WTiO5 [Pmn21], at 6 GPa by DFT-LDA → calculated band gap 0.47 eV
Al4Ba [I4/mmm], at 1 GPa by GGA-PBEsol → calculated band gap 0.00 eV
V2O2ClBr, sheet, +1.6% biaxial strain in its plane by GGA-PBE → calculated band gap 0.00 eV
rhombohedral AlLaO3 [R-3c], +1% (0001) biaxial strain by r2SCAN0 → calculated band gap 6.72 eV [measured: unstrained AlLaO3 (R-3c): band gap 5.6 eV (single crystal, optical measurement)]
SrTl [Pm-3m] by r2SCAN+D3(BJ) → calculated band gap 0.00 eV
PbSn2Si2 [R3m], cell parameters taken from Sn2GeSi2 by PW91 → calculated band gap 0.00 eV
SrBr2 [P42/mnm], cell parameters taken from CaBr2 by RPBE → calculated band gap 5.04 eV
MoS2, two-dimensional structure, cell parameters taken from MoSe2 by HSE03 → calculated band gap 1.27 eV
AlInPSb [Pmm2] by GGA-PBEsol → calculated band gap 0.26 eV
ordered AlTe0.5S0.5 [R-3m] by SCAN → calculated band gap 0.00 eV
Zr2La2O7 pyrochlore, uniaxially strained by -1% along [110] by DFT-LDA → calculated band gap 3.82 eV
zinc-blende GaN [F-43m], at 4 GPa by GGA-PBEsol → calculated band gap 1.66 eV [measured: GaN (zincblende, F-43m) at ambient pressure: band gap 3.27 eV (direct)]
NiRb2Te2 [Immm], uniaxially strained by -2% along [010] by GGA-PBE → calculated band gap 0.38 eV
Cd2SSe [P1] by HSE06@PBE → calculated band gap 1.64 eV
KNaNb2O6 [R3] by r²SCAN → calculated band gap 2.80 eV
ordered Ga0.75Al0.25As [Pm], biaxially strained by +2% in the (001) plane, cell otherwise fixed by HSE06@PBE → calculated band gap 1.17 eV [measured: Ga0.75Al0.25As (alloy, F-43m): band gap 1.81 eV (film, 300 K, direct, reflectivity)]
rock-salt NaI by r2SCAN+D3(BJ)-ATM → calculated band gap 4.53 eV [measured: band gap 5.8 eV]
Ti2ZrPb3O9 [P4mm], +0.75% (001) biaxial strain by B3LYP → calculated band gap 3.40 eV
ordered W0.125Mo0.875N [P-6m2] by rev-vdW-DF2 → calculated band gap 0.00 eV
PbSc2Te4, sheet by HSEsol → calculated band gap 1.32 eV
SnPbCs2Br6 [Fm-3m], uniaxially strained by +1.6% along [001] by HSE06@PBE → calculated band gap 1.48 eV
Cd2SeTe [R3m] by PBE+D3(BJ) → calculated band gap 0.20 eV
SnGeSSe [P21/m], -1% (001) biaxial strain by DFT-LDA → calculated band gap 0.36 eV
GaIn3TeSe3 [P3m1], +1.2% (0001) biaxial strain by r2SCAN+D4 → calculated band gap 0.27 eV
cubic perovskite HfCaO3, at 1.5 GPa by HSEsol → calculated band gap 5.21 eV
Cd2RuLi [Fm-3m], cell parameters taken from LiRuIn2 by GGA-PBE → calculated band gap 0.00 eV
ordered InTe0.5Se0.5 [Cm] by optB88-vdW (remark: doubtful: the gap is so narrow that the bands may be crossed or inverted) → calculated band gap 0.10 eV
CuSiO3 [R32] by LDA+U → calculated band gap 0.00 eV [measured: CuSiO3 (dehydrated dioptase, R-3): band gap 3.52 eV (powder, 300 K, UV-VIS reflectance)]
NaInI2O6 [Pc], on the lattice of NaLiI2O6 by HSE → calculated band gap 1.71 eV
BeMg2S2Se [P3m1] by PBE0@PBE → calculated band gap 4.17 eV
ordered NbAs0.5P0.5 [Cc] by HSE → calculated band gap 0.00 eV
ordered Ba0.5Sr0.5O2 [I422] by GW (G₀W₀@PBE) → calculated band gap 4.10 eV